* AlPt₇ [Fm3̄m], Ge atom occupying an Al lattice site, 1 in 4: BEEF-vdW average DOS within approximately ±0.4 eV of the Fermi level 1.044 states/eV per atom
* UIr3 [Pm-3m]: PET-MAD-S 1.6 (machine-learned potential) mean atomic volume 16.4 Å3/atom [expt.: volume 16.45 Å³/atom (diffraction)]
* Ni₄P₂Yb [P4₂/mnm]: r2SCAN theoretical bandgap 0.00 eV [expt.: band gap 0 eV (metallic, no gap)]
* BaPdSn [P2₁3]: MS-PBEl average DOS within approximately ±0.4 eV of the Fermi level 0.361 states/eV per atom
* barium disilicide (BaSi₂) [C2/m], Ga atom occupying a Si lattice site (site 2 of 2), 1 in 16: optPBE-vdW (remark: doubtful: the average over energy may be far from the value at the Fermi level itself, and can even change the other way) average DOS within approximately ±0.4 eV of the Fermi level 0.385 states/eV per atom
* CaC2N2S2 [P-1], In substituting for Ca, 1 in 6: LDA (remark: doubtful: the moment doesn't fit the electron count, so bands are partly filled on this k-mesh) total spin moment per cell 0.835 Bohr magnetons, maximum spin magnetic moment on a single atom 0.378 Bohr magnetons
* ordered Ba₁.₅Sr₁.₅Mg [Immm]: PET-OMAD-S (machine-learned potential) bulk modulus B0 12 GPa
* LaLu₃O₂₄W₆ [P1]: PBEsol energy at which optical absorption first reaches 10 per micrometre 3.937 eV, reflectance at 589 nm 16.50 %, n(589 nm) 2.368, extinction coefficient k at 589 nm 0.000, n(193 nm) 2.174, extinction coefficient k at 193 nm 1.029
* low cristobalite (silicon dioxide), (001) surface plane, 12.3 Å film: PBEsol+D3(BJ) ionisation energy 8.03 eV [expt.: SiO2 (amorphous): ionisation energy 9.4 eV]
* O₆TaTi₂ [P3̄1m]: SevenNet-0 (machine-learned potential) lowest optical-branch frequency at the BZ center (negative for an imaginary mode) 116.6 cm^-1
* Fe₂Se₂Tl [I4/mmm], (100) surface plane, 7.2 Å film: r2SCAN E_vac − EF 4.16 eV
* AgAuCa₂Pb₄ [P4̄m2]: r2SCAN theoretical density 9.521 g/cm³, average nearest-neighbor distance 3.122 Å, average distance from Ag to its 12 nearest neighbors 3.164 Å, average distance from Au to its 12 nearest neighbors 3.164 Å
* SrZn₃ [R3̄m], (112̄0) surface plane, 6.5 Å film: HSE06 E_vac − EF 3.49 eV
* ordered LiMg₀.₅Zn₀.₅N [R3m], (112̄0) surface plane, 6.9 Å film: PBEsol theoretical bandgap 0.77 eV
* GaIrTiZn [F4̄3m]: HSE06 theoretical bandgap 0.69 eV
* Nb₂Si₆W [C222]: PBEsol+DMFT largest paramagnetic-state d-shell local moment at long times 0.075 Bohr magnetons, largest instantaneous d-shell magnetic moment 1.707 Bohr magnetons, effective mass enhancement 1.050
* MgRhSb [F-43m], Sn substituting for Mg, 1 in 8: r²SCAN+D3(BJ) average DOS within approximately ±0.4 eV of the Fermi level 0.526 states/eV per atom
* NbPtS₃Te [Pm]: r²SCAN+D3(BJ) cell length a 5.772 Å, lattice parameter b 3.521 Å, length of lattice vector c 6.040 Å, theoretical density 6.932 g/cm³, average nearest-neighbor distance 2.448 Å, average distance from Te to its 4 nearest neighbors 2.864 Å
* CrIr₂Rh [I4̄m2], neutral Cr-on-Rh antisite defect, 32-atom cell: HSE06 average DOS within approximately ±0.4 eV of the Fermi level 0.621 states/eV per atom, spin polarization near the Fermi level 20.71 %, maximum spin magnetic moment on a single atom 3.179 Bohr magnetons
* As₂Bi₄S₃ [P3̄m1], neutral As-on-S antisite defect (6-fold site), 36-atom cell, from the pure elements: r²SCAN+D4 defect formation enthalpy ΔHf 1.69 eV
* Al₅Co₄Mn [P4/mmm], (110) surface plane, 8.0 Å film: vdW-DF-C09 (remark: doubtful: it includes the strain energy of another functional's geometry) specific surface energy 2.62 J/m^2
* AuCZr₃ [Cmcm], (110) surface plane, 6.5 Å film: MACE-MPA-0 (machine-learned potential) specific surface energy 1.90 J/m^2
* Au₃BiInSb [P2₁/m], (010) surface plane, 4.1 Å film: HSE06 theoretical bandgap 0.00 eV
* barium nitride hydride (Ba₂NH) [R3m], neutral H self-interstitial, 28-atom cell: LDA (remark: doubtful) total spin moment per cell 0.002 Bohr magnetons, maximum spin magnetic moment on a single atom 0.000 Bohr magnetons